{"formula": "WMoIr2O8", "sg": "Pmmm", "xc": "MACE-MPA-0 (machine-learned potential)", "remark": "doubtful: it relaxed to a cell whose proportions differ from the given one's by over 8%; without LO-TO splitting", "highest optical phonon frequency at Γ [cm-1]": 555}
{"formula": "SrFe2ZrO6", "sg": "P4/mmm", "case": "at 3 GPa", "xc": "DFT-LDA", "net magnetization [μ_B/atom]": 0.3}
{"formula": "cubic Ga2Li", "sg": "Fm-3m, #225", "xc": "RPBE", "volume per atom [Å³/atom]": 19}
{"formula": "orthorhombic ZrSbS2", "sg": "Pmm2, #25", "xc": "DFT (PBE)", "E_form [eV atom⁻¹]": -0.8}
{"formula": "Nb4P2O", "sg": "P-6m2", "xc": "r2SCAN meta-GGA", "electronic DOS in a window of about ±0.2 eV centered on the Fermi energy [states/eV per atom]": 0.438}
{"formula": "monoclinic SnO2", "sg": "Cc, #9", "xc": "PBE0@PBE", "theoretical E_g^dir [eV]": 4.577, "lab value": "SnO2 (P42/mnm): band gap = 3.47 eV (298 K)"}
{"formula": "half-Heusler CoNbSb", "case": "(001) plane strained biaxially by +1.6%", "xc": "DFT-LDA", "mean Fermi velocity ⟨v_F⟩ [10⁵ m/s]": 2.066, "ΔE vs. the undeformed cell [meV atom⁻¹]": 8.678, "average in-plane stress (tensile positive) [GPa]": 4.971}
{"formula": "Bi-I", "xc": "DFT (PBE)", "volume per atom [Å³/atom]": 37, "lab value": "volume = 35.39 Å³/atom (diffraction)"}
{"formula": "cubic Ti2SrBaO6", "sg": "Fm-3m, #225", "case": "(001) plane strained biaxially by +0.75%", "xc": "MACE-MPA-0 (machine-learned potential)", "ΔE vs. the undeformed cell [meV atom⁻¹]": 1.422, "average in-plane stress (tensile positive) [GPa]": 2.360}
{"formula": "In3AlSb3As", "sg": "R3m", "xc": "DFT-LDA", "remark": "doubtful: it includes the strain energy of another functional's geometry", "E_form [eV atom⁻¹]": -0.1}
{"formula": "monoclinic AsP2", "sg": "P21/m, #11", "xc": "PBE+D3(BJ)", "closest interatomic contact involving arsenic [Å]": 2.370}
{"formula": "CrAsS4", "case": "sheet, +1.5% biaxial strain in its plane", "xc": "DFT (PBEsol)", "remark": "not the ground state", "work function φ [eV]": 5.8}
{"formula": "orthorhombic FeSbO4", "sg": "Cmmm, #65", "case": "[010] axis strained uniaxially by -1.2%", "xc": "r2SCAN meta-GGA", "longest Sb–X distance (X = first-shell neighbor) [Å]": 2.009, "mean ε_trans [%]": 0.184}
{"formula": "orthorhombic WHfO5", "sg": "Pmn21, #31", "xc": "r2SCAN meta-GGA", "remark": "doubtful: it includes the strain energy of another functional's geometry", "E_form [eV atom⁻¹]": -2.9}
{"formula": "trigonal TiLaO3", "sg": "P3m1, #156", "xc": "RPBE", "electronic DOS in a window of about ±0.2 eV centered on the Fermi energy [states/eV per atom]": 0.456, "spin polarisation of the electronic states near the Fermi level [%]": 99.28, "highest spin moment of any atom [μ_B]": 0.787, "lab value": "TiLaO3 (orthorhombically distorted perovskite, Pnma): ordered moment = 0.46 μB (for Ti, neutron scattering)"}
{"formula": "cubic NbInSr2O6", "sg": "Fm-3m, #225", "xc": "mBJ", "remark": "doubtful", "orientationally averaged effective hole mass (harmonic average) [m_e]": 1.512}
{"formula": "rhombohedral AgSbSe2", "sg": "R-3m, #166", "case": "constrained to the AgAsSe2 lattice", "xc": "DFT-LDA", "electronic DOS in a window of about ±0.2 eV centered on the Fermi energy [states/eV per atom]": 0.184, "mean Fermi velocity ⟨v_F⟩ [10⁵ m/s]": 6.401}
{"formula": "Z phase (CrNbN)", "xc": "RPBE", "theoretical band-gap energy [eV]": 0.0}
{"formula": "orthorhombic GaCr3B4", "sg": "Pmmm, #47", "case": "(001) plane strained biaxially by +3.6%, remaining dimensions unchanged", "xc": "revTPSS", "electronic DOS in a window of about ±0.2 eV centered on the Fermi energy [states/eV per atom]": 0.575, "ΔE vs. the undeformed cell [meV atom⁻¹]": 41.84, "average in-plane stress (tensile positive) [GPa]": 20.33}
{"formula": "hexagonal SnCu3", "sg": "P63/mmc, #194", "xc": "PET-OMat-S (machine-learned potential)", "E_form [eV atom⁻¹]": 0.0, "lab value": "SnCu3 (ε): formation enthalpy = -33 kJ/mol (298 K)"}
{"formula": "tetragonal WMoO5", "sg": "I4mm, #107", "xc": "PET-OMAD-S (machine-learned potential)", "remark": "without LO-TO splitting", "highest optical phonon frequency at Γ [cm-1]": 934}
{"formula": "scheelite-type NaO4I", "case": "(001) plane strained biaxially by -1.5%", "xc": "DFT (PBE)", "m_e* [m_e]": 0.53}
{"formula": "Ta3NbO10", "sg": "Pm", "case": "+3% shear strain between [100] and [010]", "xc": "DFT (PBE)", "m_e* [m_e]": 0.66}
{"formula": "trigonal AlGaN2", "sg": "P3m1, #156", "xc": "LDA (VWN)", "theoretical E_g^dir [eV]": 2.601}